Within r2SCAN+D3(BJ), a nanosheet of lanthanum triiodide (LaI₃) in R-3 (1-layer) is found to have a calculated band gap of 3.59 eV. Experiment gives bulk LaI3 (Cmcm) a band gap of 3.3 eV. the magnesium cadmium zinc oxide Mg₂CdZnO₄ in R3m was studied in PBE+D3(BJ), where its calculated band gap equals 1.41 eV. Within PBEsol, Cd₂HgSeTe₂ (11-20) in P3m1 (4.5 Å slab) is found to have a calculated band gap of 1.61 eV. The (11-20) face of indium gallium phosphide InGaP₂ in P3m1 (6.0 Å slab) was studied in HSE06, where its calculated band gap equals 1.79 eV. When bulk Ga0.5In0.5P (alloy, F-43m) is measured, the band gap is 1.9 eV (298 K, direct, random alloy (disordered Ga/In)). The (010) face of gallium aluminum arsenide GaAlAs₂ in Cm (10.1 Å slab) was studied in PBEsol, where its calculated band gap equals 0.69 eV. A nanosheet of W₂MoTeS₂Se₃ was studied in HSE06, where its calculated band gap equals 1.99 eV. Within PBE, the titanium platinum germanide TiPtGe₂ in Pmn2₁ is found to have a calculated band gap of 0.00 eV. The (110) face of magnesium zinc oxide MgZnO₂ in P4/mmm (6.4 Å slab) was studied in HSE06@PBE, where its calculated band gap equals 2.91 eV. Experimentally, Mg0.5Zn0.5O (alloy) has a band gap of 4.5 eV (film). The (010) face of tantala (Ta₂O₅) in Cmmm (13.0 Å slab) was studied in HSE06@PBE, where its calculated band gap equals 2.85 eV. Experiment gives bulk Ta2O5 (Amm2) a band gap of 4.0 eV (powder, diffuse reflectance). tetragonal zirconium oxysulfide was studied in HSE06@PBE, where its calculated band gap equals 1.90 eV. Within HSE06@PBE, LiGaAsI (11-20) in R3m (12.4 Å slab) is found to have a calculated band gap of 1.73 eV. Within r2SCAN, a nanosheet of ScGe₂SbS₅ in P3m1 (1-layer) (remark: doubtful) is found to have a calculated band gap of 0.97 eV.